Q: What does CHGNet 0.3.0 (machine-learned potential) give for Hf6CoGa2 (P-62m) (at 8 GPa)?
A: The cell volume per atom is 18.1 Å^3/atom.

Task: estimate the r2SCAN result for Y<sub>2</sub>VAsO<sub>8</sub> (I-4, No. 82).
Answer: calculated band gap 3.35 eV

Task: estimate the r2SCAN-L result for 2H-InAgO2 (P63/mmc).
Answer: cell volume per atom 15.0 Å^3/atom
In the lab, InAgO2 (R-3m) shows a volume of 14.63 Å³/atom (diffraction).

Q: What does HSE06 give for L10 CoPt (P4/mmm, No. 123) ([100]–[001] shear strain: +2.25%) (remark: doubtful: it relaxed to a cell whose proportions differ from the given one's by over 8%)?
A: The calculated band gap is 0.00 eV.
When unstrained CoPt (phase not stated) is measured, the band gap is 0 eV (metallic, no gap).

Q: What does PBEsol give for NaRuBiSbO<sub>6</sub> (R3, No. 146)?
A: The density of states N(E) averaged over approximately E<sub>F</sub> ± 0.2 eV is 0.446 states/eV per atom, the electron spin polarization in an energy window around E<sub>F</sub> is -96.31 % and the largest on-site spin moment is 0.788 μ_B.

Q: What does HSE06 give for CdZnSSe (P6<sub>3</sub>mc, No. 186)?
A: The calculated band gap is 2.24 eV.
When Cd0.5Zn0.5S0.5Se0.5 (wurtzite, P63mc) is measured, the band gap is 2.45 eV (film, 300 K, optical transmission).

Q: What does MACE-MPA-0 (machine-learned potential) give for BaYRe<sub>4</sub>P<sub>4</sub> (P4/mmm, No. 123) (pressurized to 3 GPa)?
A: The bulk modulus B<sub>0</sub> is 115 GPa.

Task: estimate the PBEsol result for Fe<sub>5</sub>Pt<sub>4</sub>Pd (Pmmm, No. 47) (pressurized to 4 GPa).
Answer: a-axis lattice constant 2.666 Å, b 3.692 Å, cell parameter along the c axis 13.34 Å, ρ 14.74 g/cm³, average nearest-neighbor distance ⟨d<sub>NN</sub>⟩ 2.636 Å and minimum distance from Fe to its nearest neighbors 2.629 Å